## trigonal MgCd<sub>2</sub>ZnO<sub>4</sub> (P3m1)
MACE-MPA-0+D3(BJ) (machine-learned potential) results
mean atomic volume: 14 Å³ per atom

## Ni2AlGe (Fm-3m), on the lattice of Ni2MnGe
GGA-PBE results
remark: without LO-TO splitting
highest Γ-point phonon frequency: 283 cm-1

## rhombohedral CuScF<sub>4</sub> (R-3m)
GGA-PBEsol results
enthalpy of formation: -2.8 eV per atom

## In2SeS, sheet
SCAN results
remark: doubtful
ionization energy: 6.5 eV

## zircon-type ScPO<sub>4</sub>
GGA-PBEsol results
remark: doubtful
directionally averaged hole effective mass (harmonic mean): 2.432 m₀

## NaLiBi2O6 (Cmmm)
MACE-MPA-0 (machine-learned potential) results
bulk modulus B: 100 GPa

## rhombohedral ordered Hf<sub>0.4</sub>Ti<sub>0.6</sub>N (R-3m), +1% [0001] uniaxial strain
GGA-PBEsol results
average lateral strain: -0.278 %

## CoZn5O6 (P3m1), +2% biaxial strain in the (0001) plane
GGA-PBE results
net magnetic moment μ: 0.3 μB per atom

## monoclinic PbSc<sub>2</sub>ZrO<sub>6</sub> (P2<sub>1</sub>/c)
GGA-PBEsol results
enthalpy of formation: -2.9 eV per atom

## cubic Ag<sub>4</sub>OS (P-43m)
rSCAN results
m<sub>e</sub>*: 0.40 m₀

## BaCaTi2O6 (Amm2)
rigid-ion Morse (force field) results
remark: doubtful
mean atomic volume: 12 Å³ per atom

## GeSe, sheet
PBE+SOC results
ionization energy: 4.5 eV

## tetragonal Ta<sub>2</sub>Ag (I4/mcm)
MS2 results
D(E) averaged from about 0.2 eV below to about 0.2 eV above E<sub>F</sub>: 0.773 states/eV per atom

## hexagonal ZnSc<sub>2</sub>PbO<sub>6</sub> (P-6m2), in the unit cell of ZnIn<sub>2</sub>PbO<sub>6</sub>
r²SCAN results
calculated energy gap: 0.2 eV

## α-CsPbI<sub>3</sub>, under 4 GPa
LDA results
calculated energy gap: 0.4 eV

## YAlO3 (R-3c), +3% biaxial strain in the (0001) plane, other dimensions held
LDA (VWN) results
calculated energy gap: 4.6 eV

## monoclinic CuCo<sub>2</sub>AlO<sub>4</sub> (C2/m)
GGA-PBEsol results
D(E) averaged from about 0.2 eV below to about 0.2 eV above E<sub>F</sub>: 0.365 states/eV per atom

## monoclinic ScMo<sub>2</sub>Cr (P2/m), +2% equibiaxial strain in (100)
MACE-MPA-0 (machine-learned potential) results
mean atomic volume: 16 Å³ per atom

## monoclinic ordered Cd<sub>0.75</sub>Zn<sub>0.25</sub>Te (Pm)
GLLB-SC results
m<sub>e</sub>*: 0.09 m₀

## GaAlNP (R3m)
PET-OMAD-S (machine-learned potential) results
enthalpy of formation: -0.4 eV per atom

## tetragonal VNbO<sub>4</sub> (I-4m2), +0.5% equibiaxial strain in (001)
GGA-PBEsol results
D(E) averaged from about 0.2 eV below to about 0.2 eV above E<sub>F</sub>: 0.606 states/eV per atom
spin polarization near E<sub>F</sub>: 90.31 %
largest local magnetic moment (spin contribution): 1.641 μ_B
E<sub>strained</sub> − E<sub>unstrained</sub>: 0.731 meV/atom
average in-plane stress (tensile positive): 1.264 GPa

## rhombohedral CuCrS<sub>2</sub> (R-3m)
TPSS results
calculated energy gap: 0.8 eV
measured: CuCrS2 (R3m): band gap 0.83 eV (nanostructure, UV-vis-NIR absorption)

## WSi3C4 (P3m1), +0.75% biaxial strain in the (0001) plane
r²SCAN results
a-axis lattice constant: 3.115 Å
c lattice constant: 21.11 Å
crystal density: 5.916 g/cm3
nearest-neighbor distance averaged over all atoms: 1.920 Å
d<sub>min</sub>(Si–first shell): 1.889 Å
largest Si–ligand distance in the first coordination shell: 1.905 Å

## orthorhombic CoB (Cmcm), +1.2% [100] uniaxial strain
GGA-PBE results
a-axis lattice constant: 2.895 Å
lattice constant b: 7.170 Å
c lattice constant: 3.022 Å
crystal density: 7.385 g/cm3
nearest-neighbor distance averaged over all atoms: 1.952 Å
d<sub>min</sub>(B–first shell): 1.833 Å
measured: unstrained CoB (orthorhombic, Pnma): density 7.25 g/cm³